HSE predicts that Mg2AlF7 in Cm has a calculated lowest direct bandgap of 8.61 eV, a crystallographic density Dx of 2.96 g/cc and a decomposition energy (negative if stable) of 93 meV per atom.

HSE predicts that Sr2SiS4 in P21 has a calculated lowest direct bandgap of 4.14 eV. In experiments on Sr2SiS4 (monoclinic P21/m), the band gap is 4.35 eV (powder, diffuse reflectance).

HSE gives BaLa2Se4 in I-42d a calculated lowest direct bandgap of 2.61 eV.

HSE predicts that La2GeBr2 in R-3m has a calculated lowest direct bandgap of 0.84 eV.

GGA-PBE gives Li2CoSnS4 in Pc a calculated lowest direct bandgap of 0.73 eV. In experiments on Li2CoSnS4 (Pc), the band gap is 2.42 eV (monoclinic).

HSE gives BaNiP2 in Cmcm a calculated lowest direct bandgap of 1.61 eV.

r²SCAN+rVV10 predicts that RbMoI4 in P21/m has a calculated lowest direct bandgap of 1.92 eV.

r²SCAN+D4 predicts that (SCl3)2(S2O7) in C2 has a calculated lowest direct bandgap of 2.87 eV.